First-principles data

[DFT (LDA)] AlBN2 (space group Cm), +0.5% biaxial strain in the (100) plane: calculated smallest direct gap = 3.348 eV
[N12-SX] MgGeN2 (magnesium germanium nitride) (space group R3m, #160), +2% biaxial strain parallel to (10-10): calculated smallest direct gap = 1.493 eV; vs experimental value: MgGeN2 (Pna21): band gap = 4.28 eV (film, optical transmittance)
[RS-DDH] beta-indium monoselenide, under uniaxial strain of +1% in the [11-20] direction: calculated smallest direct gap = 1.195 eV; vs experimental value: InSe (P63/mmc): band gap = 1.34 eV (as the energy of the lowest free exciton, at 17 K, by optical absorption, on a single crystal)
[DFT-r2SCAN] ordered In0.5Al0.5N (space group R-3m, #166), at a pressure of 2.5 GPa: calculated smallest direct gap = 3.030 eV; vs experimental value: In0.5Al0.5N (alloy, wurtzite, P63mc): optical gap = 2.56 eV (film, sputtered on sapphire, degenerate n-type 10^20-10^21 cm-3, Burstein-Moss shifted)
[DFT-HSE06] Al3GaP3As (space group Pmm2): calculated smallest direct gap = 2.207 eV
[PBEsol+U] SnSrF6 (space group R-3m, #166): calculated smallest direct gap = 4.729 eV
[PBEsol+U] BiOF (space group R-3m): calculated smallest direct gap = 3.071 eV; vs experimental value: BiOF (matlockite (PbFCl) type, P4/nmm): band gap = 3.6 eV
[PBEsol+D3(BJ)] magnesium aluminum oxide spinel, under uniaxial strain of -1.5% in the [111] direction: calculated smallest direct gap = 5.296 eV
[DFT-r2SCAN] Ga2S2Se (space group Cc): calculated smallest direct gap = 2.220 eV
[AM05] BeTe (beryllium telluride) (space group P42/mnm, #136), +2% [110] uniaxial strain, lateral dimensions fixed: calculated smallest direct gap = 2.280 eV; vs experimental value: unstrained BeTe (zinc blende, F-43m): smallest direct gap = 4.1 eV (300 K, optical reflection)
[DFT-HSE06] GaYN2 (space group R3m, #160): calculated smallest direct gap = 2.340 eV, hole mass (harmonic mean over directions) = 0.560 m_e
[DFT-HSE06] AlY3N4 (space group R3m, #160): calculated smallest direct gap = 3.168 eV
[DFT-HSE06] KRb4CuO2Se (space group P4/mmm): calculated smallest direct gap = 2.265 eV
[DFT-HSE06] Au6Cs2Se3S (space group Cm, #8): calculated smallest direct gap = 2.412 eV
[DFT-HSE06] Al5GaP5Sb (space group P3m1, #156), constrained to the GaAl5As5Sb lattice: calculated smallest direct gap = 0.623 eV
[r2SCAN+D3(BJ)] tetragonal SrTiO3 (space group I4/mcm), +1% uniaxial strain along [100]: calculated smallest direct gap = 2.253 eV; vs experimental value: unstrained SrTiO3 (perovskite, I4/mcm): band gap = 3.26 eV (single crystal, 3 K, optical absorption)
[HSE06+D3(BJ)] Al4S4TeSe (space group Cm, #8), -3% biaxial strain parallel to (100): calculated smallest direct gap = 1.683 eV, energy relative to the unstrained cell = 20.95 meV/atom, mean in-plane stress, positive in tension = -5.543 GPa
[rVV10] NbTaBaO6 (space group Cm, #8), under uniaxial strain of +1.5% in the [001] direction: calculated smallest direct gap = 3.747 eV
[evGW0@r2SCAN] defect chalcopyrite CdAl2Se4 (space group I-4), on the lattice of MgAl2Se4: calculated smallest direct gap = 3.704 eV; vs experimental value: unstrained CdAl2Se4 (I-4): band gap = 3.08 eV (13 K, optical energy gap)
[HSE06+D3(BJ)] YHCl2 (space group P63/mmc, #194), constrained to the LaHCl2 lattice: calculated smallest direct gap = 4.938 eV
[DFT (LDA)] trigonal selenium (space group P3121, #152), -0.8% biaxial strain parallel to (11-20): calculated smallest direct gap = 0.952 eV; vs experimental value: unstrained Se (P3221): smallest direct gap = 1.95 eV (at an unstated temperature)
[HSE03+SOC] Hg2Pb3S3Te2 (space group R3m, #160) (remark: doubtful: the gap is so narrow that the bands may be crossed or inverted): calculated smallest direct gap = 0.570 eV
[DFT-HSE06] Cs2Li2ThO4 (space group C2/m): calculated smallest direct gap = 5.154 eV, shear modulus (Hill average) = 20.92 GPa, Young's modulus (Hill average) = 54.78 GPa, Poisson's ratio (Hill average) = 0.309, longitudinal speed of sound in a polycrystal = 3.544 km/s, transverse speed of sound in a polycrystal = 1.862 km/s
[LMBJ] ordered Sc0.5Al0.5N (space group P4/mmm, #123), at a pressure of 6 GPa: calculated smallest direct gap = 1.679 eV
[DFT-HSE06] TlAgTe (space group Pnma, #62): calculated smallest direct gap = 1.207 eV
[r2SCAN+D3(BJ)] AlRhBr6 (space group C2, #5), constrained to the RhAlCl6 lattice: calculated smallest direct gap = 1.742 eV
[HSE06+D3] AsSeCl (space group P3m1): calculated smallest direct gap = 1.880 eV
[DFT-HSE06] Al4CO4 (space group Cmc21), +1.5% uniaxial strain along [001]: calculated smallest direct gap = 5.231 eV, energy relative to the unstrained cell = 1.463 meV/atom, uniaxial stress, positive in tension = 2.553 GPa
[DFT-HSE06] LaCaNS (space group R3m, #160): calculated smallest direct gap = 2.971 eV
[HSE06+D3(BJ)] ZrSe3 (zirconium triselenide) (space group P21/m, #11), +1.5% biaxial strain parallel to (001): calculated smallest direct gap = 1.271 eV, energy relative to the unstrained cell = 4.383 meV/atom, mean in-plane stress, positive in tension = 2.021 GPa
[DFT-HSE06] WMoNaCs3O8 (space group P3m1, #156), -0.5% biaxial strain parallel to (0001): calculated smallest direct gap = 6.242 eV
[DFT (LDA)] ordered Mg0.5Zn0.5Se (space group P-4m2, #115), +1.5% biaxial strain parallel to (001): calculated smallest direct gap = 1.666 eV